First-principles data

Task: estimate the r²SCAN result for BaH2 (Pnma).
Answer: energy of formation -0.64 eV per atom
Experiment gives it a formation enthalpy of -177 kJ/mol (298 K).

Task: estimate the HSE06 result for Li4H2B4O9 (C2).
Answer: calculated least direct gap 8.85 eV

Q: What does r2SCAN+U give for VMnNaO4 (P-1)?
A: The density is 3.52 g/cm³ and the energy above competing phases is 33 meV/atom.

Task: estimate the PBE result for Be2Rh3U (P6/mmm).
Answer: volume 14.1 Å³ per atom

Task: estimate the r²SCAN result for TiNi2LiO6 (R3).
Answer: energy of formation -1.76 eV per atom

Q: What does r2SCAN+U give for Cr2KF6 (I-4m2)?
A: The volume is 14.1 Å³ per atom.

Q: What does HSE06 give for kesterite CZGS (I-4)?
A: The calculated least direct gap is 2.00 eV and the density is 4.32 g/cm³.
In the lab, it shows a band gap of 2.07 eV (300 K, optical transmission). In the lab, Cu2ZnGeS4 (orthorhombic, Pmn21) shows a density of 4.35 g/cm³.

Q: What does r²SCAN give for GaPd2Si (P2_1)?
A: The density is 8.99 g/cm³, the energy above competing phases is 68 meV/atom, the cohesive energy is 4.44 eV/atom and the states at Fermi level is 0.32 per eV per atom.

Task: estimate the HSE06 result for Ta3Ac2K3O12 (R-3).
Answer: volume 14.2 Å³ per atom

Q: What does r2SCAN+rVV10 give for WO5P (Pnma)?
A: The volume is 14.0 Å³ per atom.
In the lab, WO5P (Pna21) shows a volume of 13.67 Å³/atom (diffraction).

Q: What does r2SCAN+rVV10 give for NaCuF4 (Cmc21)?
A: The energy of formation is -2.18 eV per atom.

Task: estimate the r²SCAN result for AgKS (P4/nmm).
Answer: density 4.20 g/cm³, energy above competing phases 41 meV/atom and cohesive energy 2.99 eV/atom